Computed values

Compound & Symmetry & Case & Method & Result & experiment \\
\hline
tetragonal VAu$_{4}$ & I4/m & (110) biaxial strain, ε = -2.4% & DFT-PBE & density of states within about 0.2 eV of the Fermi level 0.890 states/eV per atom; spin polarisation near the Fermi level 67.50 %; largest spin moment on one atom 1.826 μB; mean in-plane stress, positive in tension -3.520 GPa & unstrained VAu4 (I4/m): ordered moment = 1 μB (for V, pulsed-field magnetization) \\
tetragonal Li$_{2}$SrGa$_{2}$ & I4/mmm & (001) biaxial strain, ε = +3% & DFT-PBE & lowest optical phonon at the zone centre (negative if imaginary) 67.74 cm⁻¹ & - \\
trigonal RuCoNiSi$_{6}$ & P3m1 & uniaxial strain ∥ [0001]: -2.25% & DFT (LDA) & density of states within about 0.2 eV of the Fermi level 0.371 states/eV per atom & - \\
VPt2Se6 & C2/m & -3% biaxial strain in the (001) plane & PBE+D3(BJ) & lattice constant a 18.49 Å; lattice constant b 3.548 Å; lattice constant c 5.361 Å; density 8.640 g/cm³; mean distance to the nearest neighbour 2.499 Å; shortest distance from Pt to its first shell of neighbours 2.497 Å & - \\